DFT results

Task: estimate the DFT-HSE06 result for orthorhombic Cu2GeSe3 (space group Cmc21, orthorhombic).
Answer: average volume per atom 22 Å³/atom
Experimentally, Cu2GeSe3 (Cc) has a volume of 21.48 Å³/atom (293 K, diffraction).

Task: estimate the r2SCAN+rVV10 result for gamma-PdCl2 (space group P21/c, monoclinic).
Answer: average volume per atom 22 Å³/atom
As measured, PdCl2 (Pnnm) has a volume of 23.33 Å³/atom (diffraction).